First-principles data

[OFR2] tetragonal PtHg2 (space group P4/mmm, #123): a-axis length = 4.734 Å, lattice parameter c = 2.933 Å [experiment: a = 4.687, c = 2.913 Å (diffraction)]
[vdW-DF3-opt2] A15 Mo3Ga: atomic volume = 15.1 A^3/atom [experiment: volume = 15.11 Å³/atom (300 K, diffraction)]